Crystal	Symmetry	System	Method	Remark	Atomic volume [Å3/atom]	measured
Pb5HgS3Te3	P3m1	-	WC	-	28.3	-
Rb2SnH5F	I4mm	+2.25% uniaxial strain along [100]	PBEsol	-	17.0	-
Ir3Co4	Imm2, No. 44	-	PBEsol	not the ground state	12.0	-
PbTiAs2O8	P-3	-	r²SCAN	-	13.6	-
Sr2Ag2PSb	P-6m2, No. 187	under biaxial strain of +1.5% in the (10-10) plane	PBEsol	-	25.6	-
TaAg8	I4/mmm, No. 139	-	PBEsol	-	16.8	-
W2Ru5	R-3m	-	HSE06	-	14.1	-
Ge3Bi2Se6	R3m, No. 160	at a pressure of 1 GPa	rev-vdW-DF2	-	25.1	-
delafossite PdCoO2	R-3m, No. 166	-2% axial strain in the [0001] direction	PBEsol+U	-	10.0	-
Hg4As3P5	P1, No. 1	-	PBEsol	-	24.4	-
CsCl-type FeSi	-	under biaxial strain of +1% in the (111) plane	PBEsol	-	10.3	-
Cr6InP	Pm-3	-	HSEsol	-	11.9	-
Cu2GaAlO4	P-3m1, No. 164	under biaxial strain of -0.8% in the (0001) plane	LDA	-	10.0	-
SrNi2Si2	I4/mmm, No. 139	-	HSE06	-	16.8	-
CrF6	R-3, No. 148	at a pressure of 6 GPa	r2SCAN+rVV10	-	10.1	-
SiH3BrClF	Pnma, No. 62	-	r2SCAN+rVV10	-	17.7	-
Ti2PtSiGe	I4/m, No. 87	-	PBEsol	-	15.0	-
HMnOF	Cmc21, No. 36	-	SevenNet-l3i5 (machine-learned potential)	-	11.9	-
MgCdSeTe	P3m1, No. 156	-	PET-OMat-S (machine-learned potential)	-	32.0	-
Mo4Se3Te5	Cm, No. 8	-	rev-vdW-DF2	-	23.7	-
C8O4Se2	Pnnm, No. 58	-	r2SCAN+D4	-	14.8	volume = 15.39 Å³/atom (diffraction)
C20H28Br2O4	P21/c, No. 14	at a pressure of 4 GPa	r2SCAN+D3(BJ)	-	7.8	C20H28Br2O4 (P21/c) at ambient pressure: volume = 9.72 Å³/atom (100 K, diffraction)
Ti3InO	Cmcm, No. 63	at a pressure of 9 GPa	PET-MAD-S 1.6 (machine-learned potential)	-	14.0	-
C16H8N2	P-1	at 0.5 GPa	PET-MAD-S 1.6+D3(BJ) (machine-learned potential)	-	9.9	C16H8N2 (P-1) at ambient pressure: volume = 10.38 Å³/atom (103 K, diffraction)